Simulation summary

At the r2SCAN + SOC level, holes in Mg4ZrN4 in P-1 shows a 900 K Seebeck coefficient when doped to 1e+18 carriers per cubic centimeter of 793 μV K⁻¹, a 900 K Seebeck coefficient when doped to 1e+19 carriers per cubic centimeter of 595 μV K⁻¹, a 900 K Seebeck coefficient when doped to 1e+20 carriers per cubic centimeter of 397 μV K⁻¹ and a 900 K Seebeck coefficient when doped to 1e+21 carriers per cubic centimeter of 201 μV K⁻¹.
According to r2SCAN+rVV10 and r2SCAN, orthorhombic GeSe2 in Fdd2 has a Fröhlich polaron constant α of conduction electrons of 1.33, a conduction-band polaron binding energy of 31 meV, a conduction-band polaron mass of 1.9 m_0, a hole–LO-phonon Fröhlich coupling α_h of 1.89, a hole polaron binding energy of 44 meV and a m_pol (holes) of 4.3 m_0.
At the HSE06 + SOC level, holes in trigonal PdCs2C2 in P-3m1 shows a 300 K Seebeck coefficient when doped to 1e+18 carriers per cubic centimeter of 689 μV K⁻¹, a 300 K Seebeck coefficient when doped to 1e+19 carriers per cubic centimeter of 491 μV K⁻¹, a 300 K Seebeck coefficient when doped to 1e+20 carriers per cubic centimeter of 294 μV K⁻¹ and a 300 K Seebeck coefficient when doped to 1e+21 carriers per cubic centimeter of 102 μV K⁻¹.
According to r2SCAN+rVV10, triclinic Ga2Cs4Se5 in P-1 (calculated at 300 K) has a median v_g (heat carriers, lowest-κ direction) of 0.76 km/s and a median phonon lifetime (heat-carrying modes, minimum-κ direction) of 7.7 ps.
According to HSE06 + SOC, monoclinic HgCu2GeSeS3 in Cm has an intrinsic Seebeck coefficient at 600 K of -495 μV K⁻¹ and an intrinsic Seebeck coefficient at 900 K of -328 μV K⁻¹.
In the lab, SnO2 (P42/mnm) shows a highest zone-centre phonon of 781 cm⁻¹ (Raman). According to DFT (r2SCAN), rutile SnO2 (remark: without LO-TO splitting) has an ω_max(Γ) of 764 cm^-1.
According to DFT (r2SCAN), tetragonal SnMg2SiP4 in I-4 (remark: signs depend on the cell's orientation) has a Pockels tensor component r63 of 2.79 pm/V, a Pockels tensor component r41 of 2.70 pm/V, a Pockels tensor component r51 of 0.86 pm/V and a Pockels tensor component r13 of 0.81 pm/V.
According to DFT (r2SCAN), monoclinic AlSr2NaP3 in C2/m has a highest phonon frequency ω_max of 446 cm^-1, a ⟨ω_ph⟩ of 196 cm^-1, a Debye temperature Θ_D based on the mean phonon frequency ⟨ω⟩ of 375 K, a largest frequency gap in the phonon band structure of 15 cm^-1, a vibrational energy at 0 K of 36.4 meV per atom and a specific heat capacity at constant volume c_V (T = 298 K) of 0.502 J/g·K.
At the DFT (r2SCAN) level, monoclinic Ca5P8 in C2/m (calculated at 600 K) shows a cutoff frequency for 50% of the phonon heat transport of 72 cm^-1 and a cutoff frequency for 90% of the phonon heat transport of 182 cm^-1.
At the r2SCAN+rVV10 level, Ga4TeSe3 in P63mc (at 300 K) shows a median v_g (heat carriers, lowest-κ direction) of 1.3 km/s and a median phonon lifetime (heat-carrying modes, minimum-κ direction) of 82 ps.
According to DFT (r2SCAN), stillwellite-type LaSiBO5 in P3_1 (remark: signs depend on the cell's orientation) has a Pockels tensor component r33 of 0.61 pm/V, a Pockels tensor component r11 of -0.44 pm/V, a Pockels tensor component r22 of -0.37 pm/V, a Pockels tensor component r51 of -0.28 pm/V, a Pockels tensor component r13 of 0.12 pm/V and a Pockels tensor component r41 of -0.08 pm/V.
At the DFT (r2SCAN) level, tetragonal Ag2Ba2TeSF2 in P4mm (remark: signs depend on the cell's orientation) shows a piezoelectric stress coefficient e15 of 0.08 C/m², a piezoelectric stress coefficient e31 of -0.01 C/m² and a piezoelectric stress coefficient e33 of 0.01 C/m².
At the DFT (r2SCAN) level, orthorhombic TiPr2O5 in Pnma (calculated at 300 K) shows a cutoff frequency for 50% of the phonon heat transport of 52 cm^-1 and a cutoff frequency for 90% of the phonon heat transport of 170 cm^-1.
At the DFT (r2SCAN) level, trigonal Zn2YbP2 in P-3m1 shows a F_vib(50 K) of 33 meV per atom, a F_vib(100 K) of 29 meV per atom, a F_vib(200 K) of 10 meV per atom, a F_vib(298 K) of -19 meV per atom, a F_vib(600 K) of -152 meV per atom and a F_vib(1000 K) of -387 meV per atom.
At the r2SCAN+rVV10 level, tetragonal HgTl4Br6 in P4/mnc shows a highest phonon frequency ω_max of 214 cm^-1, a maximum longitudinal phonon frequency at the Gamma point of 212 cm^-1, a ⟨ω_ph⟩ of 67 cm^-1, a Debye temperature Θ_D based on the mean phonon frequency ⟨ω⟩ of 129 K, a largest frequency gap in the phonon band structure of 49 cm^-1 and a vibrational energy at 0 K of 12.5 meV per atom.
At the DFT (r2SCAN) level, Ba3Lu2O6 in I4/mmm (remark: has imaginary modes) shows a phonon ω_min (imaginary modes negative) of -32 cm^-1, a highest phonon frequency ω_max of 670 cm^-1 and a maximum longitudinal phonon frequency at the Gamma point of 648 cm^-1.